Within HSE06, HfSn3S7Se (space group R3m) is found to have a calculated maximum gap around the Fermi energy of 1.458 eV and a calculated electronic gap between occupied and empty levels of 1.458 eV. Br substituting for Se in MgZnSeTe (space group R3m) (1 in 16) was studied in HSE06, where its calculated maximum gap around the Fermi energy equals 2.344 eV and its calculated electronic gap between occupied and empty levels equals 0.000 eV. When undoped Ag3PS4 (Pmn21) is measured, the band gap is 2.43 eV (powder, diffuse reflectance). Nb substituting for Ag (site 1 of 2) in Ag3PS4 (space group Pmn21) (1 in 12) was studied in PBEsol0, where its calculated maximum gap around the Fermi energy equals 1.935 eV and its calculated electronic gap between occupied and empty levels equals 1.935 eV. InYAl2N4 (space group P3m1) (with +3% equibiaxial strain parallel to (0001) in the ordered crystal's frame) was studied in HSE06, where its calculated maximum gap around the Fermi energy equals 2.401 eV and its calculated electronic gap between occupied and empty levels equals 2.401 eV. Within WC, I_Te (site 1 of 3) in Pb3SnSeTe3 (space group R3m) (1/12 substitution) is found to have a calculated maximum gap around the Fermi energy of 0.367 eV and a calculated electronic gap between occupied and empty levels of 0.000 eV. Ga4P2AsSb (space group Pm) was studied in HSE06, where its calculated maximum gap around the Fermi energy equals 0.680 eV and its calculated electronic gap between occupied and empty levels equals 0.680 eV. Hf substituting for Zr in AgFeZr2F11 (space group C2/m) (1 in 4) was studied in MN15 (remark: doubtful), where its calculated maximum gap around the Fermi energy equals 6.045 eV. Within HSE06, BaPbF6 (space group R-3m) is found to have a calculated maximum gap around the Fermi energy of 5.525 eV and a calculated electronic gap between occupied and empty levels of 5.525 eV. V_In^{×} in Sc2InAlN4 (space group P4/mmm) (32 atoms per supercell) was studied in HISS (remark: doubtful: the moment doesn't fit the electron count, so bands are partly filled on this k-mesh), where its calculated maximum gap around the Fermi energy equals 1.392 eV, its calculated electronic gap between occupied and empty levels equals 0.000 eV, its total magnetic moment per cell equals 0.750 Bohr magnetons and its largest local spin magnetic moment μ_spin equals 0.174 Bohr magnetons. V_Sn^{×} in Pb2SnBr6 (space group R-3m) (36 atoms per supercell) was studied in HSE06, where its calculated maximum gap around the Fermi energy equals 1.953 eV and its calculated electronic gap between occupied and empty levels equals 1.953 eV. N_O (next to 3 Zr) in PbZrO3 (space group P21/c) (1/24 substitution) was studied in r2SCAN+rVV10, where its calculated maximum gap around the Fermi energy equals 2.017 eV and its calculated electronic gap between occupied and empty levels equals 1.168 eV. Within HSE06, Ag_Ca in CaZnO2 (space group Pnma) (1/8 substitution) is found to have a calculated maximum gap around the Fermi energy of 1.579 eV, a calculated electronic gap between occupied and empty levels of 1.459 eV, a total magnetic moment per cell of 1 Bohr magnetons and a largest local spin magnetic moment μ_spin of 0.428 Bohr magnetons. Within HISS, SrB2MnO6 (space group R-3) is found to have a calculated maximum gap around the Fermi energy of 4.331 eV, a calculated electronic gap between occupied and empty levels of 4.331 eV and a largest local spin magnetic moment μ_spin of 2.811 Bohr magnetons. In the lab, Ca2CdAs2 (Cmc21) shows a band gap of 1.0 eV (UV/vis absorption). Ca2CdAs2 (space group Cmc21) was studied in HSE06, where its calculated maximum gap around the Fermi energy equals 1.583 eV and its calculated electronic gap between occupied and empty levels equals 1.583 eV. Pt_i^{×} in BaIrPtO6 (space group P312) (27 atoms per supercell) was studied in HSE06 (remark: doubtful), where its calculated maximum gap around the Fermi energy equals 0.873 eV. Lu_Y in y-Y2Si2O7 (1/8 substitution) was studied in revPBE0, where its calculated maximum gap around the Fermi energy equals 7.929 eV and its calculated electronic gap between occupied and empty levels equals 7.929 eV. Within r2SCAN+D3(BJ)-ATM, HfVF6 (space group Fm-3m) is found to have a calculated maximum gap around the Fermi energy of 2.372 eV and a calculated electronic gap between occupied and empty levels of 2.372 eV. Experimentally, Sr2CuInO3S (P4/nmm) has a band gap of 2.29 eV (powder, diffuse reflectance). Within HSE06, Sr2CuInO3S (space group P4/nmm) is found to have a calculated maximum gap around the Fermi energy of 2.025 eV and a calculated electronic gap between occupied and empty levels of 2.025 eV. Mg_Au in NaAuO2 (space group Cmcm) (1/8 substitution) was studied in DD-RSH-CAM, where its calculated maximum gap around the Fermi energy equals 2.376 eV, its total magnetic moment per cell equals 1 Bohr magnetons and its largest local spin magnetic moment μ_spin equals 0.439 Bohr magnetons. CaMg2AsSb (space group P3m1) was studied in HSE06, where its calculated maximum gap around the Fermi energy equals 1.572 eV and its calculated electronic gap between occupied and empty levels equals 1.572 eV. MnBiAsO5 (space group P-1) was studied in PBEsol, where its calculated maximum gap around the Fermi energy equals 1.167 eV and its calculated electronic gap between occupied and empty levels equals 1.167 eV. V_Se^{×} in CdZn3S3Se (space group P3m1) (32 atoms per supercell) was studied in PBE0@PBE, where its calculated maximum gap around the Fermi energy equals 3.070 eV and its calculated electronic gap between occupied and empty levels equals 3.070 eV. As measured, Sr2InTaO6 (P21/c) has a band gap of 3.84 eV (powder, diffuse reflectance). Within LDA, Sr2InTaO6 (space group C2/m) is found to have a calculated maximum gap around the Fermi energy of 3.832 eV and a calculated electronic gap between occupied and empty levels of 3.832 eV. PbSn2S3 (space group P-1) was studied in HSE06, where its calculated maximum gap around the Fermi energy equals 1.481 eV and its calculated electronic gap between occupied and empty levels equals 1.481 eV.